Simulation summary

B2NP(11-20) surface [R3m], 5.8 Å slab by HSE03 (remark: doubtful: the cells may differ in a second way, such as a distortion that only some of them made, so their differences needn't come from the stated change) => calculated band gap 1.8 eV
ordered Mg0.2Zn0.8O [C2/m] by HSEsol => calculated band gap 3.1 eV [expt.: Mg0.2Zn0.8O (wurtzite, P63mc): band gap 3.58 eV (film, 300 K, UV-Vis transmittance and reflectance)]
ordered In0.5Ga0.5Te [P63mc], nanosheet, layer count 2 by LDA => calculated band gap 0.8 eV
ordered Zr0.5Ti0.5O2(001) surface [P2/c], 10.3 Å slab by PBE => calculated band gap 2.3 eV [expt.: bulk Zr0.5Ti0.5O2 (alloy, Pbcn): band gap 3.65 eV (diffuse reflectance at room temperature)]